DFT results

1. Cs2SnP2Se6 in No. 14, geometry from r2SCAN plus rVV10 nonlocal correlation: DD-r2SCANH with r2SCAN's spin-orbit coupling calculated band gap Eg 3.27 eV; vs measured: band gap 2.06 eV (monoclinic)
2. lithium metasilicate (Li2SiO3) in No. 36: HSE06 hybrid DFT calculated band gap Eg 7.17 eV
3. Ba6BiB3S12 in No. 14, geometry from r2SCAN plus rVV10 nonlocal correlation: G0W0 from HSE06 calculated band gap Eg 4.19 eV
4. wurtz-stannite Li2CdGeS4, geometry: r2SCAN: r2SCAN0 calculated band gap Eg 4.41 eV; vs measured: band gap 3.1 eV (powder, diffuse reflectance)
5. livingstonite (HgSb4S8), geometry from r2SCAN plus rVV10 nonlocal correlation: r2SCAN with spin-orbit coupling calculated band gap Eg 1.30 eV; vs measured: band gap 1.6 eV (295 K, p-type)
6. Tl2Te3 in Cc, on the r2SCAN+rVV10 structure: r2SCANh calculated band gap Eg 0.86 eV; vs measured: Tl2Te3 (C2/c): band gap 0.68 eV
7. calcium ferrite-type strontium indate, geometry: r2SCAN: HSE06 hybrid DFT calculated band gap Eg 3.46 eV; vs measured: band gap 3.67 eV (orthorhombic, powder, diffuse reflectance)
8. SmBiW2O9 in Pnma, on the r2SCAN structure: B3LYP (remark: 4f levels left out) calculated band gap Eg 4.80 eV
9. AsSeI in No. 14, geometry from r2SCAN plus rVV10 nonlocal correlation: DD-r2SCANH with spin-orbit coupling calculated band gap Eg 2.12 eV
10. cesium silver indium chloride double perovskite, geometry from r2SCAN plus rVV10 nonlocal correlation: DD-RSH-CAM with spin-orbit coupling calculated band gap Eg 4.20 eV
11. ZnCr2O4 in Fd-3m: HSE06+D3 calculated band gap Eg 4.62 eV
12. CuNb3O8 in No. 14: B3LYP calculated band gap Eg 2.49 eV; vs measured: band gap 1.27 eV (powder, optical absorption edge)
13. Cs2Hg6S7 in P42nm, on the r2SCAN+rVV10 structure: an optimally tuned hybrid with spin-orbit coupling calculated band gap Eg 1.92 eV; vs measured: band gap 1.63 eV (single crystal, direct, undoped)
14. fluorite-type lead(II) fluoride: SCAN calculated band gap Eg 4.82 eV; vs measured: band gap 5.0 eV (CaF2 type, approximate)
15. BWO (Bi2WO6) in No. 29, geometry: r2SCAN: r2SCAN0 calculated band gap Eg 4.33 eV
16. alpha-silver orthovanadate, geometry: r2SCAN: r2SCAN with its own U and V calculated band gap Eg 1.14 eV
17. orthorhombic calcium metagermanate perovskite: r2SCANh calculated band gap Eg 3.82 eV
18. jeppeite (potassium hexatitanate) in No. 12, geometry: r2SCAN: r2SCAN with spin-orbit coupling calculated band gap Eg 3.29 eV; vs measured: band gap 3.5 eV (powder)
19. AgTe in No. 62: BEEF-vdW calculated band gap Eg 0.45 eV; vs measured: band gap 0.73 eV (orthorhombic)
20. Ba2YGaTe5 in No. 36: r2SCANh calculated band gap Eg 1.25 eV; vs measured: band gap 1.08 eV (powder, diffuse reflectance)
21. beta-digallium triselenide in No. 9: HSE06+D3 calculated band gap Eg 2.19 eV; vs measured: band gap 2.04 eV (β, 77 K, indirect, electroabsorption)
22. Cd12Ge17B8O58 in No. 81: DFT (PBE) calculated band gap Eg 1.92 eV; vs measured: Cd12Ge17B8O58 (phase not stated): band gap 4.27 eV (powder)
23. Na2Be4(B2O5)(BO3)2 in No. 1, geometry: r2SCAN: HLE17 calculated band gap Eg 6.79 eV
24. cadmium(II) chloride (CdCl2) in No. 166: HSE06 hybrid DFT calculated band gap Eg 5.13 eV; vs measured: band gap 6.4 eV (single crystal, near-normal-incidence reflectance)
25. CeRu4Sb12 in No. 204: revPBE+D3 calculated band gap Eg 0.19 eV; vs measured: optical gap 0.05 eV (filled skutterudite, zero gap from resistivity, optical)
26. Ba2BiInSe5 in Cmc21: PBE0 calculated band gap Eg 2.45 eV; vs measured: optical gap 1.4 eV (powder, 298 K, diffuse reflectance)
27. diboron trisulfide-I: PBE0 calculated band gap Eg 4.24 eV; vs measured: B2S3 (phase not stated): band gap 3.7 eV
28. Cd4As2Br3 in Pa-3, on the r2SCAN+rVV10 structure: CAM-B3LYP calculated band gap Eg 4.31 eV
29. PbVO2(SeO3)F in No. 61, geometry: r2SCAN: PBE0 calculated band gap Eg 4.80 eV; vs measured: PbVO2(SeO3)F (orthorhombic): band gap 2.69 eV
30. K3Ta2AsS11 in Cc: r2SCAN+rVV10, corrected for spin-orbit coupling calculated band gap Eg 2.07 eV; vs measured: optical gap 2.21 eV (powder, electronic absorption spectroscopy)
31. Rh2S3 in Pbcn: rev-vdW-DF2 calculated band gap Eg 0.22 eV; vs measured: band gap 0.8 eV (orthorhombic, thermal gap)
32. CsSbS2 in No. 14, geometry from r2SCAN plus rVV10 nonlocal correlation: HISS calculated band gap Eg 2.99 eV